Crystal  Space group  System  Theory  Result  experimental value
Mg2FeRu(P2O7)2  P-1  -  r2SCAN+D4  modulus of rigidity (G) 55 GPa; Young modulus 144 GPa  -
triclinic Na23AgSi12O36  P1, #1  (2-10) facet  r2SCAN  surface energy 0.5 J/m2  -
monoclinic wolframite ScNbO4  -  -  HSE06  calculated Eg 5.2 eV  band gap = 4.8 eV (monoclinic wolframite-type, powder, UV-vis diffuse reflectance)
monoclinic Ba3MoO6  P2_1/c, #14  -  r2SCAN  net magnetic moment μ 0.0 μ_B/atom  -